Simulation summary

| compound | space group | case | experiment | theory | remark | result |
|---|---|---|---|---|---|---|
| FeIn₃₁Te₁₆S₃₂ | #8 | - | - | r2SCAN+rVV10 | the magnetic order is undecided | net spin moment 0.06 μ_B/atom |
| Co₂FeSe₄ | #12 | - | - | r2SCAN+rVV10 | - | maximum on-site magnetic moment 3.03 μB; net magnetization 0.00 T; modulus of the electron spin polarization P(EF) 0.00 %; energy of the lowest non-ferromagnetic order relative to the ferromagnetic state -43 meV per magnetic atom |
| Ca₃Ga₃TaSi₂O₁₄ | #150 | - | - | HSE | - | computed Eg^dir 5.96 eV |
| ZnBeGe₂N₄ | #7 | - | - | r²SCAN | - | calculated density 5.56 g/cm³; formation energy with respect to competing phases 22 meV per atom; cohesive energy (E_coh) 4.53 eV/atom |
| Ra₇Mn₆O₁₉ | #12 | - | - | r²SCAN | - | elastic shear modulus 57 GPa; Young's modulus 146 GPa |
| Nb2Mn3Co | P63/mmc | (10-10) surface, slab: large | - | learned potential, on a structure that it relaxed and DFT didn't | - | MLIP adsorption energy of H (MLIP-relaxed structure, no DFT relaxation) -0.89 eV; MLIP adsorption energy of N (MLIP-relaxed structure, no DFT relaxation) -1.97 eV; ΔΔE_ads(H − N) with both relaxation and energies from a machine-learning interatomic potential and no DFT relaxation 1.08 eV |
| K3InSb2 | Ibam | - | - | r2SCAN+rVV10 | - | net spin moment 0.00 μ_B/atom |
| AuCu3-type USn₃ | - | - | volume = 24.75 Å³/atom (diffraction) | r²SCAN | - | volume per atom 25.5 Å^3/atom |
| EuBiO₂Br₂ | #99 | - | - | r2SCAN+rVV10 | - | calculated density 7.49 g/cm³; formation energy with respect to competing phases 2 meV per atom; cohesive energy (E_coh) 4.29 eV/atom; electronic DOS g(EF) 0.43 per eV per atom |
| Cs₈Hg₇MnH₈F₄₈ | #8 | - | - | r²SCAN | - | calculated density 4.87 g/cm³; formation energy with respect to competing phases 5 meV per atom; cohesive energy (E_coh) 2.83 eV/atom |
| CdIn4As4Se | Pmn21 | - | - | HSE | - | computed Eg^dir 0.45 eV; computed energy gap including spin-orbit interaction 0.36 eV |
| Mn₂FeGa₃ | #64 | - | - | r²SCAN | - | maximum on-site magnetic moment 3.40 μB; net magnetization 0.00 T; modulus of the electron spin polarization P(EF) 0.00 %; energy of the lowest non-ferromagnetic order relative to the ferromagnetic state -79 meV per magnetic atom |
| Rb₂Mo(O₂)₄ | #14 | - | - | r2SCAN+rVV10 | - | net spin moment 0.00 μ_B/atom |
| Sr₄Zn₃Ge | #25 | - | - | r²SCAN | - | calculated density 4.17 g/cm³; formation energy with respect to competing phases 48 meV per atom; cohesive energy (E_coh) 2.27 eV/atom; electronic DOS g(EF) 0.63 per eV per atom |
| kyawthuite (BiSbO4) | C2/c | - | - | r2SCAN, at 0 K, by one route | - | spontaneous polarization Ps 0 μC/cm2 |
| Ti₇Sn₄ | #166 | - | - | r²SCAN | - | net spin moment 0.00 μ_B/atom |
| PbVO₃ | #99 | - | - | r2SCAN+U | - | maximum on-site magnetic moment 0.71 μB; net magnetization 0.00 T; energy of the lowest non-ferromagnetic order relative to the ferromagnetic state -16 meV per magnetic atom |
| chalcopyrite ZnGeSb2 | I-42d | - | - | r2SCAN+rVV10 | - | net spin moment 0.00 μ_B/atom |
| Co6Si2B | P-62m | (20-21) surface | - | r²SCAN | - | γ_surf 2.35 J/m² |
| NiPdSi2 | Pmc21 | (110) surface, sites: 1 | - | the study of adsorption in the RPA (on RPBE's orbitals and r2SCAN's structures) | - | H₂O adsorption energy (RPA) -0.44 eV; NH₃ adsorption energy (RPA) -0.97 eV; RPA adsorption energy difference (H₂O minus NH₃) 0.53 eV |
| sudburyite (PdSb) | #194 | neutral antimony vacancy (V_Sb) | - | r²SCAN | - | total magnetic moment difference (cell with one vacancy minus perfect cell) 0.00 μB |
| CsCrO₃Cl | #14 | - | - | r2SCAN+rVV10 | - | formation energy per atom -1.94 eV/atom |
| Nb₂O₅ | #5 | - | Nb2O5 (C2/c): volume = 11.91 Å³/atom (diffraction) | r²SCAN | - | volume per atom 11.3 Å^3/atom |
| TiV2C2 | R-3m | (0001) surface, sites: 2 | - | the study of adsorption in the RPA (on RPBE's orbitals and structures) | - | ΔE_RPA(top − best non-top site) for CO 0.49 eV |
| YBO₃(101) surface | #62 | - | - | r2SCAN+rVV10 | - | ionization potential 6.44 eV |
| TmFe₂B₂(001) surface | #139 | - | - | r²SCAN | - | γ_surf 2.37 J/m² |
| Dy₂Re₂Si₂B(001) surface | #12 | - | - | RPBE | - | DFT (RPBE) adsorption energy for C* 2.26 eV |
| beta-HfB₂O₅ | - | neutral hafnium vacancy (V_Hf) | - | r²SCAN | - | total magnetic moment difference (cell with one vacancy minus perfect cell) 0.00 μB |
| AuAl₃₁O₄₈ | #146 | - | - | PBE0 | - | calculated density 4.35 g/cm³; formation energy with respect to competing phases 41 meV per atom |
| Co13Ga3 | Amm2 | dilute Hg solute | - | r²SCAN | - | Hg solution enthalpy 1.73 eV; Hg solution enthalpy at saturation 1.73 eV; Hg-induced volume change per dopant atom 10.6 Å^3 |
| Ag₂GeTe₂S(100) surface | #36 | - | - | r²SCAN | - | γ_surf 0.10 J/m² |
| Al5Sb3Te3 | Cm | (010) surface, slab: large | - | the study of adsorption in HSE06+D4 (starting from r2SCAN+rVV10's structures) | - | energy change on hydrogen adsorption using the HSE06 hybrid functional with Grimme's D4 dispersion 0.42 eV |